First-principles data

- NdNiAl (P-62m): r2SCAN volume per atom 19.3 Å³ per atom
- RbMgCl3 (Pm-3m): r2SCAN+rVV10 volume per atom 24.5 Å³ per atom [experiment: RbMgCl3 (P63/mmc): volume 25.54 Å³/atom (diffraction)]
- ordered Ta0.5Nb1.5O3 (R-3): r2SCAN volume per atom 13.7 Å³ per atom
- BaWS4 (Pnma): r2SCAN+rVV10 volume per atom 27.4 Å³ per atom